Computed values

Ge incorporated on the Si sublattice in Heusler Co₂FeSi (12.5% Ge-doped) was studied in LDA (VWN), where its total spin magnetic moment of the cell equals 42.01 Bohr magnetons and its maximum local spin moment equals 2.701 Bohr magnetons.

Within PBEsol, Bi incorporated on the Se sublattice in CdS₃SeZn₃ (space group Pm) (at a (001) biaxial strain of +1% (ordered structure's axes), site fraction 1/4) (remark: doubtful: the moment doesn't fit the electron count, so bands are partly filled on this k-mesh) is found to have a total spin magnetic moment of the cell of 0.850 Bohr magnetons and a maximum local spin moment of 0.226 Bohr magnetons.

CrTe₂Zn (space group R-3m) was studied in PET-OMat-S (machine-learned potential) (remark: not the ground state), where its Voigt–Reuss–Hill shear modulus equals 18.94 GPa, its Young's modulus E in the Hill approximation equals 50.52 GPa, its elastic stiffness coefficient c11 equals 82.17 GPa, its elastic stiffness coefficient c12 equals 34.53 GPa, its elastic stiffness coefficient c13 equals 38.57 GPa and its elastic stiffness coefficient c33 equals 69.32 GPa.

Within LDA, a (010)-oriented surface of AlGaLi₂O₄ (space group C2/m) (5.8 Å thick layer) is found to have an ionization potential of 6.6 eV.

The (101) surface of LaRu2P2 (space group I4/mmm) (7.5 Å film) was studied in PBEsol, where its mean density of states in a window of roughly ±0.2 eV centred on EF equals 0.763 states/eV per atom.

Within PBE0@PBE, a sheet of Ga₄SSe₂Te (space group P2/m) (1L) is found to have a calculated Eg^dir of 2.918 eV.

Within PBE0@PBE, a (11-20)-oriented surface of Al₂CS (space group R3m) (3.5 Å thick layer) is found to have an electron affinity of 2.4 eV.

Within PBE, AgBiS (space group Pnma) is found to have a ΔEf of -0.1 eV atom⁻¹.

A sheet of ordered In₀.₅Ga₀.₅S (space group R3m) (1L) was studied in PBE+D3(BJ) (remark: doubtful), where its electron affinity equals 4.2 eV.

Within SevenNet-l3i5 (machine-learned potential), O₆Pb₂TiZr (space group Amm2) is found to have a ΔEf of -2.4 eV atom⁻¹.

Within PBE, Ni incorporated on the Co sublattice in Co₃IrSi₄ (space group R3) (16.7% Ni-doped) is found to have a calculated occupied-unoccupied gap of 0.000 eV.

Ge incorporated on the Bi sublattice (site 2 of 2) in Bi₂FeO₆Ru (space group R3) (sublattice concentration 1/6) was studied in PBE (remark: not the ground state; doubtful), where its mean density of states in a window of roughly ±0.4 eV centred on EF equals 0.653 states/eV per atom, its spin polarization around the Fermi energy equals 5.16 %, its total spin magnetic moment of the cell equals 10.64 Bohr magnetons and its maximum local spin moment equals 3.446 Bohr magnetons.

The (100) surface of Mn2Sb (space group P4/nmm) (9.7 Å film) was studied in MACE-MPA-0 (machine-learned potential) (remark: not the ground state), where its specific surface energy equals 1.0 J/m².

A (100)-oriented surface of MgO₃Si (space group C2/m) (20.7 Å thick layer) was studied in PBEsol, where its specific surface energy equals 1.1 J/m².

Within WC, AlGaMn₂Sn₂ (space group P4mm) is found to have a mean density of states in a window of roughly ±0.4 eV centred on EF of 0.614 states/eV per atom, a spin polarization around the Fermi energy of -13.94 % and a maximum local spin moment of 2.827 Bohr magnetons.

A (11-20)-oriented surface of 211 MAX phase AlCZr₂ (4.9 Å thick layer) was studied in r2SCAN, where its mean density of states in a window of roughly ±0.2 eV centred on EF equals 0.797 states/eV per atom.

HfSSe (space group P3m1) was studied in LDA, where its effective mass of electrons equals 0.43 m₀.

Within PBE0@PBE, a (110)-oriented surface of B2 ClK (space group Pm-3m) (7.9 Å thick layer) is found to have an electron affinity of 0.8 eV. In the lab, ClK (Fm-3m) shows an electron affinity of 0.6 eV (published photoelectric threshold minus luminescence-excitation gap).

A (001)-oriented surface of KSbSe₂ (space group P2/c) (12.5 Å thick layer) was studied in PET-OMat-S+D3(BJ) (machine-learned potential), where its specific surface energy equals 0.3 J/m².

La2CuO4 (space group Cmce) was studied in r2SCAN+SOC, where its mean density of states in a window of roughly ±0.4 eV centred on EF equals 0.136 states/eV per atom.

A (110)-oriented surface of zinc-blende InP (space group F-43m) (6.3 Å thick layer) was studied in HSE06@PBE, where its calculated Eg^dir equals 1.784 eV. As measured, bulk InP (F-43m) has a band gap of 1.35 eV (300 K).

Al5Ga3P7Sb (space group Cm) was studied in HSE06@PBE, where its calculated bandgap energy equals 1.1 eV.

Within r2SCAN, a neutral N vacancy in Zr3CN (space group R3c) (30-atom cell) is found to have a mean density of states in a window of roughly ±0.4 eV centred on EF of 0.592 states/eV per atom.

Within PBEsol, the (110) surface of TiNbRu2 (space group P4/mmm) (8.6 Å film) is found to have a specific surface energy of 2.5 J/m².

Within LDA, HfO₈Si₂Zr (space group I-4m2) is found to have an a of 6.544 Å and a lattice constant c of 5.930 Å.

Within PET-MAD-S 1.6 (machine-learned potential), a (10-10)-oriented surface of ordered PbS₀.₇₅Se₀.₂₅ (space group R-3m) (4.9 Å thick layer) is found to have a specific surface energy of 0.3 J/m².

Within LDA, the (001) surface of MnS2 (space group Pa-3) (5.5 Å film) (remark: doubtful) is found to have a work function of 4.9 eV.

Within PBE, a (100)-oriented surface of O₂Ti-II (space group Pbcn) (6.8 Å thick layer) is found to have an ionization potential of 7.8 eV. In experiments on O2Ti (anatase, I41/amd), the ionisation energy is 7.3 eV (valence band maximum relative to vacuum).

Within PBE, a (11-20)-oriented surface of Ga₂Y (space group P6/mmm) (10.6 Å thick layer) is found to have a specific surface energy of 1.2 J/m².

Within PBE+U, Al incorporated on the Zn sublattice (site 1 of 2) in α-O₈V₂Zn₃ (sublattice concentration 1/6) is found to have a calculated largest Eg near the Fermi energy of 2.553 eV and a calculated occupied-unoccupied gap of 0.000 eV. Experiment gives undoped O8V2Zn3 (Cmce) a band gap of 2.96 eV (powder, UV-vis absorption edge with integrating sphere).

Within revPBE, a (110)-oriented surface of CuSn₄ (space group Ccce) (8.3 Å thick layer) (remark: doubtful) is found to have a mean density of states in a window of roughly ±0.2 eV centred on EF of 0.397 states/eV per atom.

A (11-20)-oriented surface of Hg (space group P6₃/mmc) (6.5 Å thick layer) was studied in PBEsol, where its work function equals 4.5 eV. In the lab, Hg (solid) shows a work function of 4.49 eV (bulk, stated for liquid or solid).